Simulation summary

r2SCAN gives Zr4N3 (Cmmm) (+1.2% biaxial strain in the (001) plane) a V/N of 14.1 Å^3/atom.

LDA (VWN) gives orthorhombic AlMg2 (Cmcm, orthorhombic) a calculated E_gap of 0.00 eV.

rev-vdW-DF2 predicts that Hf5Se9Te (P3m1) (-1% biaxial strain in the (0001) plane) has a V/N of 24.9 Å^3/atom.

r2SCAN predicts that MoAsP (P2/c) has a ΔE_f of -0.38 eV per atom.

PBEsol+DMFT gives orthorhombic PtTi3B4 (Pmmm, orthorhombic) a largest screened d-shell local moment in the paramagnetic phase of 0.061 Bohr magnetons, a largest equal-time local magnetic moment of any d shell of 1.566 Bohr magnetons and a m*/m_band of 1.085.

mBJ gives monoclinic HfGeN2O (Cc, monoclinic) ((001) in-plane biaxial strain of -1.5%) a harmonic average of the effective mass of holes over crystal directions of 3.506 m₀.

PBEsol predicts that monoclinic Cu3Ag4Co (Pm, monoclinic) has a V/N of 14.0 Å^3/atom.

PET-MAD-S 1.6 (machine-learned potential) gives triclinic BiPTe2S4 (P1, triclinic) (pressure: 2 GPa) a V/N of 26.1 Å^3/atom.

optB86b-vdW predicts that PuRh2 (Fd-3m) (remark: doubtful: it includes the strain energy of another functional's geometry) has a ΔE_f of -0.62 eV per atom. In experiments on it, the formation enthalpy is -180 kJ/mol (298 K, Knudsen effusion mass spectrometry).

GLLB-SC predicts that trigonal ordered W0.5Mo0.5Se0.25Te1.75 (P3m1, trigonal) has an electron band mass of 0.71 m₀.

PBEsol gives tetragonal NpAsS (P4/nmm, tetragonal) an electronic DOS in a window of about ±0.2 eV centered on the Fermi energy of 1.766 states/eV per atom, a DOS spin polarization near E_F of 84.51 % and a largest on-site spin moment of 3.534 Bohr magnetons.

PBEsol gives rhombohedral Sn4AuNi2 (R-3m, rhombohedral) ((11-20) in-plane biaxial strain of +2.4%) an electronic DOS in a window of about ±0.2 eV centered on the Fermi energy of 0.400 states/eV per atom, a total energy per atom referenced to zero strain of 10.82 meV per atom and a mean biaxial stress (tension positive) of 3.473 GPa.

r2SCAN gives orthorhombic Ga2GeSe5 (Cmcm, orthorhombic) a V/N of 27.8 Å^3/atom.

PBEsol predicts that orthorhombic IrTiO4 (Pmmm, orthorhombic) has a polycrystalline longitudinal sound velocity of 7.024 km/s, a transverse sound velocity v_t of the polycrystalline aggregate of 3.497 km/s and a Θ_D (elastic) of 533.9 K.

PBEsol predicts that orthorhombic Ru6Ti5 (Immm, orthorhombic) has an electronic DOS in a window of about ±0.4 eV centered on the Fermi energy of 0.699 states/eV per atom.

PBEsol predicts that tetragonal AgGdOSe (P4/nmm, tetragonal) ((001) in-plane biaxial strain of +3%) has a length of lattice vector a of 4.065 Å, a cell length c of 8.867 Å, a density ρ of 8.160 g/cm^3, an average nearest-neighbor distance of 2.515 Å, a minimum first-shell coordination distance d_min of Se of 2.734 Å and a maximum first-shell Se–neighbour separation r_max of 2.734 Å.

r2SCAN predicts that tetragonal ordered ZrNbAl0.5Ga0.5 (P4mm, tetragonal) has a density ρ of 6.709 g/cm^3 and an average nearest-neighbor distance of 2.794 Å.

HSE06 gives tetragonal VTa2O6 (P42/mnm, tetragonal) (remark: not the ground state) a calculated E_gap of 1.37 eV.

r2SCAN gives tetragonal ordered InP0.25As0.25Sb0.5 (I-42m, tetragonal) a density ρ of 5.422 g/cm^3, an average nearest-neighbor distance of 2.682 Å, a length of lattice vector a of 6.287 Å and a cell length c of 25.06 Å.

r2SCAN predicts that CdCoAl4O8 (F-43m) has a largest on-site spin moment of 2.558 Bohr magnetons.

r2SCAN gives rhombohedral CdCo3Ca2 (R-3m, rhombohedral) (↑↑↓ spin order) an electronic DOS in a window of about ±0.2 eV centered on the Fermi energy of 0.628 states/eV per atom, a DOS spin polarization near E_F of -17.86 % and a largest on-site spin moment of 1.853 Bohr magnetons.

r2SCAN gives Ba2SiO4 (P21/m) a V/N of 17.7 Å^3/atom. When Ba2SiO4 (Pnma) is measured, the volume is 15.84 Å³/atom (diffraction).

SevenNet-l3i5 (machine-learned potential) gives Zr4Pd5In (P4/mmm) a min. optical phonon freq. at Γ (imag. as negative) of 28.90 cm-1.

v2-sregTM gives rhombohedral GaVO3 (R3c, rhombohedral) (fixed AlGaO3 cell) a largest on-site spin moment of 1.811 Bohr magnetons.